DFT results

We ran r2SCAN+D3(BJ) on C10H8 (P21/c, No. 14) and found that its volume is 9.2 Å³/atom. Measurements on it find a volume of 9.51 Å³/atom (293 K, diffraction).

We ran MACE-MPA-0 (machine-learned potential) on Al2SnS4 (Cmcm) and found that its volume is 19.4 Å³/atom.

We ran SOGGA11 on Co4CuIn3 (P3m1) and found that its volume is 16.4 Å³/atom.

When Ba2Mg4PdPt (Pm, No. 6) is calculated with r2SCAN meta-GGA, the volume is 27.1 Å³/atom.

When VO2 (Fm-3m, No. 225) is calculated with r2SCAN meta-GGA, the volume is 8.8 Å³/atom. Experimentally, VO2 (P21/c) has a volume of 9.79 Å³/atom (diffraction).

We ran rVV10 on C14H18Ag2Cl4N2 (C2/m, No. 12) (-1.5% isotropic strain within the (001) plane) and found that its volume is 10.9 Å³/atom.

When LaOs2Ga2C (P4/mmm, No. 123) is calculated with DFT-LDA, the volume is 15.5 Å³/atom.

We ran DFT (PBEsol) on GaAl4As5 (I-4m2) (+1% uniaxial strain along [110]) and found that its volume is 23.0 Å³/atom.

We ran r2SCAN meta-GGA on CsInBr3 (R-3, No. 148) and found that its volume is 38.2 Å³/atom.

We ran DFT (PBEsol) on MgLiP (P4/nmm, No. 129) and found that its volume is 15.7 Å³/atom.

We ran r2SCAN meta-GGA on Cu3AgZn2Si2Se8 (C2, No. 5) and found that its volume is 21.9 Å³/atom.

When TaV2W2Si10 (I4/mmm) is calculated with r2SCAN meta-GGA, the volume is 13.3 Å³/atom.